Simulation summary

formula  symmetry  case  theory  result  lab value
BaLa3Cr3TiO12  Pmmm  -  r2SCAN+U  calculated band gap 2.20 eV  -
Fe4Sb3S5  P1  -  PBE  V/N 16.2 Å^3/atom  -
Ca3YSb3  R3c  -  r2SCAN+rVV10  V/N 29.4 Å^3/atom  -
KCdBi  No. 129  -  r2SCAN+rVV10  net magnetic moment μ 0.00 Bohr magnetons per atom  -
CaAl2O4 (monocalcium aluminate)  No. 11  compare: mixture  RPBE  volume calculated with the RPBE functional 10.93 Å^3/atom; formation energy computed using the RPBE functional -2.824 eV atom⁻¹  CaAl2O4 (P21/c): volume 12.73 Å³/atom (diffraction); CaAl2O4 (orthorhombic): formation enthalpy -2326 kJ/mol
Li2BaMg2Te4  P2/m  -  HSEsol  net magnetic moment μ 0.00 Bohr magnetons per atom  -
CsMnCl4  R-3  transition: Curie  r2SCAN+U fit to orders, mean field  mean-field TC from exchange constants fitted to the energies of magnetic configurations 292 K  -
MgZr2Co2Si3  No. 63  -  r2SCAN  net magnetic moment μ 0.00 Bohr magnetons per atom  -